According to DFT-HSE06, a two-dimensional structure of V₂O₅ (+3% uniaxial strain along a shortest lattice vector, other dimensions held) has a calculated min. direct gap of 3.939 eV.
According to DFT-PBE, Mg3ZnCd2S3Se3 (Cm) (+3% uniaxial strain along [010]) has a calculated min. direct gap of 1.535 eV.
In the lab, unstrained SrTiO3 (perovskite, I4/mcm) shows a band gap of 3.26 eV (single crystal, 3 K, optical absorption). At the DFT-PBEsol level, tetragonal SrTiO3 (I4/mcm) (+1.5% biaxial strain in the (001) plane, other dimensions held) shows a calculated min. direct gap of 1.797 eV.
According to HSE06@PBE, Zn₂HfSnO₆ (R3, no. 146) (-1% uniaxial strain along [0001]) has a calculated min. direct gap of 4.311 eV.
In the lab, GaP0.5As0.5 (alloy, F-43m) shows a smallest direct gap of 2.04 eV (polycrystal, 1e+17 carriers per cm³, 300 K, electroreflectance). According to HSE06@PBE, Ga2PAs (P3m1) (+0.8% biaxial strain in the (0001) plane) has a calculated min. direct gap of 1.480 eV.
According to DFT (LDA), ordered MoS₀.₅Te₁.₅ (P3̄m1, no. 164) (-0.75% biaxial strain in the (0001) plane) (remark: doubtful: the gap is so narrow that the bands may be crossed or inverted) has a calculated min. direct gap of 0.041 eV.
According to DFT (LDA), ordered AlP₀.₇₅As₀.₂₅ (Amm2, no. 38) (-1.2% biaxial strain in the (001) plane) has a calculated min. direct gap of 1.302 eV.
According to HSE06@PBE, Pb4SSe3 (Pmm2) has a calculated min. direct gap of 0.633 eV.
Experimentally, unstrained WO3 (P21/c) has a smallest direct gap of 3.5 eV (direct optical gap, photoelectrochemical). According to GW (G0W0@PBEsol), WO₃ (Pm3̄m, no. 221) (-0.75% biaxial strain in the (001) plane) has a calculated min. direct gap of 2.250 eV.
At the DFT-r2SCAN level, Li₂NbBiO₆ (R3̄, no. 148) (+4.5% biaxial strain in the (0001) plane, other dimensions held) shows a calculated min. direct gap of 1.320 eV.
In experiments on BaTiO3 (Pm-3m), the band gap is 3.41 eV (thermal gap from high-temperature equilibrium conductivity (above 600 C), conductivity minimum vs PO2). According to DFT-HSE06, cubic perovskite BaTiO₃ has a calculated min. direct gap of 3.157 eV.
When Ga1.5Al0.5O3 (alloy, monoclinic beta, C2/m) is measured, the band gap is 5.15 eV (film, XPS energy loss onset). According to GLLB-SC, ordered Ga₁.₅Al₀.₅O₃ (R3, no. 146) (+1.5% uniaxial strain along [0001]) has a calculated min. direct gap of 5.725 eV.
At the GW (G0W0@PBE) level, ordered Mg₀.₇₅Zn₀.₂₅O (Pm3̄m, no. 221) (+1.2% uniaxial strain along [111]) shows a calculated min. direct gap of 5.383 eV.
At the DFT-PBE level, YSc2AlN4 (C2/m) (+2% biaxial strain in the (100) plane) shows a calculated min. direct gap of 1.336 eV.
According to HSE06@PBE, InGa4AlN6 (Cm) has a calculated min. direct gap of 2.636 eV.
According to rev-vdW-DF2, SnGe₇S₂Se₆ (Pm, no. 6) (+1.6% biaxial strain in the (001) plane) has a calculated min. direct gap of 0.868 eV.
According to r2SCAN+D3(BJ), Mo4SSeTe6 (Pm) (+0.5% uniaxial strain along [010]) has a calculated min. direct gap of 0.697 eV.
In the lab, Ga0.75Al0.25N (alloy, P63mc) shows a band gap of 3.95 eV (film, 106 nm, 300 K, spectroscopic ellipsometry). At the HSE06@PBE level, ordered Ga₀.₇₅Al₀.₂₅N (P4̄3m, no. 215) (+1.6% biaxial strain in the (001) plane, other dimensions held) shows a calculated min. direct gap of 3.332 eV.
At the GW (G0W0@PBE) level, HfZrO4 (Cmmm) (+2.25% shear strain between [100] and [010]) shows a calculated min. direct gap of 5.176 eV.
Measurements on Bi3SbO7 (P-1) find a band gap of 2.71 eV (powder, UV-vis diffuse reflectance). At the DFT-PBEsol level, Bi₃SbO₇ (P1̄, no. 2) shows a calculated min. direct gap of 2.282 eV.
In the lab, unstrained MgSe (zinc blende, F-43m) shows a band gap of 4.05 eV (300 K). According to HSE06@PBE, B1 MgSe (-0.75% uniaxial strain along [110]) has a calculated min. direct gap of 3.363 eV.
In the lab, HfO2 (phase not stated) shows a smallest direct gap of 5.9 eV. According to DFT-PBE, fluorite HfO₂ has a calculated min. direct gap of 3.921 eV.
At the HSE06@PBE level, Li₆NBr₃ (I4/m, no. 87) (-3% uniaxial strain along [100]) shows a calculated min. direct gap of 3.516 eV.
At the DFT-PBEsol level, Al₂CS (R3m, no. 160) (-0.5% uniaxial strain along [1-100]) shows a calculated min. direct gap of 1.658 eV.
As measured, TiO2 (I41/amd) has a smallest direct gap of 3.5 eV (anatase). At the DFT-PBEsol level, anatase TiO2 (I41/amd) shows a calculated min. direct gap of 2.431 eV.
At the DFT-PBE level, Pb₂SnTiO₆ (Fm3̄m, no. 225) (-2.25% biaxial strain in the (001) plane) shows a calculated min. direct gap of 2.389 eV.
Experimentally, WMoS2Se2 (alloy, P63/mmc) has an optical gap of 1.74 eV (nanostructure, UV-Vis absorbance). According to DFT (LDA), WMoS₂Se₂ (P6̄m2, no. 187) (-3% biaxial strain in the (0001) plane) has a calculated min. direct gap of 1.396 eV.
At the DFT-PBE level, a two-dimensional structure of Ge₃Si₃P₄As₂ (+1% biaxial strain in its plane) shows a calculated min. direct gap of 1.859 eV.
At the mBJ level, Li4Hf2SiGeO10 (P-4m2) shows a calculated min. direct gap of 6.821 eV.
When unstrained GaF3 (R-3c) is measured, the band gap is 9.8 eV. According to PBE0, rhombohedral GaF₃ (on the lattice of AlF3) has a calculated min. direct gap of 8.194 eV.
At the DFT-r2SCAN level, ordered Hf₀.₅Zr₀.₅Se₂ (P2₁/m, no. 11) shows a calculated min. direct gap of 1.204 eV.
According to mBJ, ScInO₂Se (P2/m, no. 10) (at 20 GPa) has a calculated min. direct gap of 0.370 eV.